Calculated properties

La2Te3Th [Immm]; r²SCAN+rVV10; net magnetic moment μ 0.0 μ_B/atom
(0001)-oriented Ge3N6W surface [P-31m]; r²SCAN+rVV10; surface formation energy 0.2 J m-2
Ba2GdO6Pa [P21/c], interstitial O; r2SCAN meta-GGA; binding energy for single-O insertion -0.30 eV; change in cell volume induced by one extra oxygen atom 7.7 Å³; net spin moment change of the simulation cell after inserting one oxygen atom 0.00 Bohr magnetons
Ba3Lu2O5Se [P4/mmm]; DFT (PBEsol); ρ_calc 7.30 g/cm3
AlHf2Re [Fm-3m]; r²SCAN+rVV10; ρ_calc 13.24 g/cm3; formation energy ΔEcp relative to the most competing phases 77 meV atom⁻¹; crystal binding energy relative to isolated atoms 6.68 eV atom⁻¹; DOS at the Fermi level 0.33 per eV per atom
F4LaNbO2 [P63/m]; HSE06 hybrid DFT; computed bandgap energy 4.4 eV
YRuAl [Cmcm]; r2SCAN meta-GGA; net magnetic moment μ 0.0 μ_B/atom
B in −4% strained Si(001) in the presence of Sb (Δμ = −0.35 eV); our DFT code (LDA); surface energy σ 0.893 J m-2; average of the surface stress -0.547 N/m; chemical-potential margin to the nearest phase boundary 0.44 eV; energy change upon segregation ΔE_seg 0.676 eV
cubic perovskite BaO3Pa; r2SCAN meta-GGA; bulk modulus B 125 GPa
zirconium nitride fluoride (ZrNF) [Fdd2]; r2SCAN meta-GGA; ρ_calc 5.48 g/cm3; crystal binding energy relative to isolated atoms 6.59 eV atom⁻¹
BCLuRe2 [Cmcm]; DFT-LDA; net magnetic moment μ 0.0 μ_B/atom
ZrCoSn [Pnma]; r2SCAN meta-GGA; formation energy ΔEcp relative to the most competing phases 53 meV atom⁻¹
EuMg2N2 [P-3m1]; r2SCAN meta-GGA (remark: the magnetic order is undecided); net magnetic moment μ 1.4 μ_B/atom
In in Ag at 340 °C and −0.5 GPa; PBEsol barriers and modes in the five-frequency model (remark: positive pressure is hydrostatic tension); log₁₀ solute diffusivity (cm²/s) -15.84
four-coordinate vacancy in HfO2 at a relative chemical potential Δμ(O) of −1 eV; VASP (PBEsol, Makov-Payne) (remark: Fermi level 2 eV below the conduction edge); ΔEf 4.55 eV
Ba2OTe [P4/nmm]; r²SCAN+rVV10; atomic volume 32 Å³ per atom; vs lab value: volume = 31.49 Å³/atom (200 K, diffraction)